Calculated properties

ZrRuZn2 (P4/mmm)
functional: AM05
electronic density of states near the Fermi level (within about 0.2 eV): 0.576 states/eV per atom
avg. Fermi velocity v_F: 4.879 10⁵ m/s

SrP (P-6m2)
functional: HSE06
theoretical direct band gap: 1.754 eV

CsCd2 (Imma)
functional: r2SCAN
electronic density of states near the Fermi level (within about 0.2 eV): 0.691 states/eV per atom

Ba4Hf3O10 (I4/mmm), under +0.75% shear between [100] and [001]
functional: r2SCAN
E_strained − E_unstrained: 0.174 meV per atom
shear stress: 0.480 GPa

GeClF (Pnma)
functional: r2SCAN
theoretical direct band gap: 3.257 eV

L10 manganese aluminum, -2.4% biaxial (110) strain at constant perpendicular cell length
functional: r2SCAN
remark: without LO-TO splitting
ω_max(Γ): 355 1/cm

pyrite-type germanium oxide
functional: LDA
ΔH_f: -1.83 eV/atom
observed: GeO2 (P3121): formation enthalpy = -550 kJ/mol (298 K, thermochemical tables)

caesium niobate (CsNbO3) (R3m)
functional: r2SCAN
remark: without LO-TO splitting
ω_max(Γ): 682 1/cm

2H-tungsten diselenide
functional: MACE-MPA-0+D3(BJ) (machine-learned potential)
cell volume per atom: 20.6 A^3/atom
observed: volume = 20.26 Å³/atom (diffraction)

γ′-tetrairon nitride (Pm-3m)
functional: PBEsol
net magnetic moment μ: 1.54 μB per atom
observed: saturation moment per atom = 1.8 μB (γ', 0 K)

MnGa4 (Im-3m), +2% biaxial (111) strain at constant perpendicular cell length
functional: LDA
net magnetic moment μ: 0.00 μB per atom

SrMn2NAs (Cmcm)
functional: r2SCAN
average electron effective mass: 0.94 m_0

ordered Mg0.5Hg0.5S (R3m), pressure: 3 GPa
functional: HSE06
theoretical VBM–CBM gap: 1.77 eV

AlGa2PAs2 (I-4m2), ε_[100] = +3%, uniaxial
functional: r2SCAN
cell length c: 16.57 Å
density: 4.311 g/cm³
mean nearest-neighbor separation: 2.421 Å
min. P–1NN distance: 2.387 Å
longest P–neighbour distance in the first coordination sphere: 2.416 Å
mean ε_trans: -0.682 %

cubic cadmium(II) fluoride
functional: r2SCAN+D4
cell volume per atom: 12.9 A^3/atom
observed: volume = 13.03 Å³/atom (diffraction)

TiRh4Pt (F-43m)
functional: LDA
theoretical VBM–CBM gap: 0.00 eV